- zinc-blende HgSe: HSE06 hybrid DFT (remark: without LO-TO splitting) highest phonon wavenumber at q = 0 (without LO–TO splitting) 119 1/cm [experiment: highest zone-centre phonon 132 cm⁻¹ (far-infrared reflectivity)]
- covellite CuS: DFT (PBEsol) (remark: without LO-TO splitting) highest phonon wavenumber at q = 0 (without LO–TO splitting) 447 1/cm [experiment: CuS (P63/mmc): highest zone-centre phonon 475 cm⁻¹ (film, Raman spectroscopy)]
- penroseite (NiSe₂): vdW-DF-cx magnetic moment per atom 0.00 μ_B/atom
- IrEuGe₃ in #107: r²SCAN+D4 (remark: in its own antiferromagnetic order) magnetic moment per atom 0.00 μ_B/atom [experiment: saturation moment per atom 1.4 μB (single crystal, in a saturating field, high-field magnetization)]
- BaV6O11 in P63/mmc: LAK atomic volume 11.1 Å³/atom
- CrSc₃O₆ in #148: r²SCAN+D3 (remark: in its own antiferromagnetic order) magnetic moment per atom 0.00 μ_B/atom
- α-PtTi: rev-vdW-DF2 magnetic moment per atom 0.00 μ_B/atom
- NbSe₃ in #11: r2SCAN meta-GGA stiffness matrix element C33 73.0 GPa, stiffness matrix element C44 30.7 GPa, stiffness matrix element C66 11.5 GPa